Calculated properties

SiGa (P6₃/mmc); PW91; electronic DOS in a window of about ±0.2 eV centered on the Fermi energy 0.413 states/eV per atom; ⟨vF⟩ 12.20 10⁵ m/s
NiSc (Pm3̄m), ε_biax = +1.5% in the (001) plane; DFT-LDA (remark: doubtful: the k-mesh, or the interpolation on it, may be too coarse); electronic DOS in a window of about ±0.2 eV centered on the Fermi energy 0.635 states/eV per atom
TiNiSi4 (F222); LDA (VWN); electronic DOS in a window of about ±0.2 eV centered on the Fermi energy 0.568 states/eV per atom
CaIrO3 (Cmcm); GGA-PBEsol; electronic DOS in a window of about ±0.2 eV centered on the Fermi energy 0.568 states/eV per atom; spin polarization P close to the Fermi level -9.57 %; maximum site-projected spin moment 0.230 μB
TaPbSe2 (P-6m2), at 2 GPa; r²SCAN; electronic DOS in a window of about ±0.2 eV centered on the Fermi energy 0.396 states/eV per atom; ⟨vF⟩ 5.341 10⁵ m/s
Li₂Zn₂AlSb (R3m); DFT-LDA; electronic DOS in a window of about ±0.2 eV centered on the Fermi energy 0.263 states/eV per atom
GdN (Fm-3m), at 8 GPa; GGA-PBE; electronic DOS in a window of about ±0.2 eV centered on the Fermi energy 0.054 states/eV per atom; spin polarization P close to the Fermi level 72.85 %; maximum site-projected spin moment 7.123 μB [measured: GdN (Fm-3m): ordered moment = 7 μB (film, 79.4 nm, for Gd, SQUID saturation magnetisation)]
ordered Sn₀.₅Ge₀.₅ (Fm3̄m); LAK; electronic DOS in a window of about ±0.2 eV centered on the Fermi energy 0.551 states/eV per atom; ⟨vF⟩ 12.98 10⁵ m/s